{"compound": "WMoO6", "space_group": "P3m1", "system": "P3m1 ordered phase, 33% dissimilar pairs", "method": "DFT (r2SCAN)", "average volume per atom [Å^3/atom]": 14.1}
{"compound": "CCl3F3Si", "space_group": "C2/m", "system": "under 1 GPa", "measured": "CCl3F3Si (C2/m) at ambient pressure: volume 21.24 Å³/atom (diffraction)", "method": "SevenNet-l3i5+D3(BJ) (machine-learned potential)", "average volume per atom [Å^3/atom]": 19.3}